First-principles data

- NbLiTeO6 in R3: DFT-PBE E_f -1.84 eV per atom
- HfZr2TiN4 in P2/m, +3.6% biaxial strain in the (001) plane: DFT-r2SCAN volume 11.8 Å³ per atom
- Ge3Si in R3m, [0001], [11-20] shear strain component = +1.2%: DFT-PBE (remark: without LO-TO splitting) highest Γ-point phonon frequency 383 cm-1
- wurtzite aluminum antimonide: WC volume 29.1 Å³ per atom [lab value: AlSb (F-43m): volume = 28.86 Å³/atom (diffraction)]
- FeCo3 in Pm-3m: LAK magnetic moment per atom 2.10 μ_B/atom
- BiBa2ScO6 in P4/mmm: LAK theoretical bandgap energy 0.00 eV
- PtPd3Ge2Si2 in Pm: DFT-PBEsol min. Ge–1NN distance 2.477 Å, first-shell Ge bond distance (max.) 2.895 Å
- Ge2SeTe in Pmn21: rev-vdW-DF2 (remark: doubtful: the gap is so narrow that the bands may be inverted) harmonic mean of the directional hole effective masses 0.173 mₑ